CuAu-type CuInS2, silicon replacing indium, site fraction 1/8 by HSE06 => calculated largest gap near E_F 1.115 eV, calculated energy separation between the highest filled and lowest empty states 0.000 eV [expt.: undoped CuInS2 (chalcopyrite, I-42d): band gap = 1.53 eV (single crystal, 300 K, spectroscopic ellipsometry)]
tetragonal Sr2Pd4P3Sb (P-4m2, no. 115), neutral interstitial antimony, supercell size: 30 atoms by PBEsol => density of states N(E) averaged over approximately E_F ± 0.4 eV 0.346 states/eV per atom
tetragonal magnesium molybdenum silicide (MgMo2Si2) (P4/mbm, no. 127), neutral molybdenum vacancy, pure-element reservoirs, 30-atom supercell by r2SCAN => formation enthalpy 2.1 eV
tetragonal Y-Ag-Al compound YAg2Al2 (P4/nmm, no. 129) by PET-OMAD-S (machine-learned potential) (remark: without LO-TO splitting) => highest-frequency Γ mode without LO–TO splitting 335 1/cm
Ta-Mo-Co compound Ta5Mo4Co, (110)-oriented film, thickness ≈ 9 Å, Pt substituted for the outermost Co by PBEsol => mean nearest-neighbour distance 2.664 Å, vertical distance between the top and bottom atoms 6.767 Å, d_NN between a substituted site and the rest of the film 2.663 Å
orthorhombic Y-Pd-Au compound YPd3Au4 (Immm, no. 71) by r2SCAN+SOC => formation energy per atom -0.5 eV atom⁻¹
orthorhombic lead tin selenide (PbSnSe2) (Cmmm, no. 65), (100) face, d_slab = 10.6 Å by BEEF-vdW (remark: doubtful: it includes the strain energy of another functional's geometry) => surface energy σ 0.4 J/m^2
monoclinic cesium silver bismuth chloride (CsAgBiCl6) (C2, no. 5), (100) face, d_slab = 10.7 Å by r2SCAN => mean nearest-neighbour distance 2.601 Å, film thickness measured between the outermost atomic centers 9.583 Å, separation of the closest pair of atoms 2.340 Å
orthorhombic La-Pt-Au compound LaPt2Au2 (Immm, no. 71) by LDA (remark: doubtful: it includes the strain energy of another functional's geometry) => LaAu4–LaPt4 mixing energy (I4/mmm endmembers as reference) -20.89 meV atom⁻¹
monoclinic La3NPBi (010) surface (P2_1/m, no. 11), d_slab = 4.3 Å by r2SCAN => mean nearest-neighbour distance 2.571 Å, film thickness measured between the outermost atomic centers 3.606 Å, separation of the closest pair of atoms 2.155 Å
rhombohedral cadmium iron sulfide (Cd25Fe2S27) (R3m, no. 160), distant pair by HSE06 => net magnetic moment of the simulation cell (spin only) 8 Bohr magnetons, largest atomic spin magnetic moment 3.583 Bohr magnetons
trigonal Ni-Au-In compound NiAuIn2 (P-3m1, no. 164) by r2SCAN => length of lattice vector a 4.178 Å, c 5.205 Å, density 10.24 g/cm³, mean nearest-neighbour distance 2.625 Å, separation of the closest pair of atoms 2.602 Å
MoRu2Al, (110) film, about 8 Å thick by r2SCAN => density of states N(E) averaged over approximately E_F ± 0.2 eV 0.734 states/eV per atom
tetragonal lithium uranium nitride (LiUN2) (I4_1/amd, no. 141), (001) face, d_slab = 13.8 Å by r2SCAN => ionization potential 2.0 eV
monoclinic Ag-Al compound Ag7Al (C2/m, no. 12), neutral silver vacancy (next to 10 Ag and 2 Al), in the silver-rich limit, using a cell of 32 atoms by HSE06 (remark: doubtful: it includes the strain energy of another functional's geometry) => formation enthalpy 0.7 eV
rhombohedral Pt-Au-Cu compound Pt2AuCu (R-3m, no. 166) by PBEsol => elastic Debye temperature θ_D 257.6 K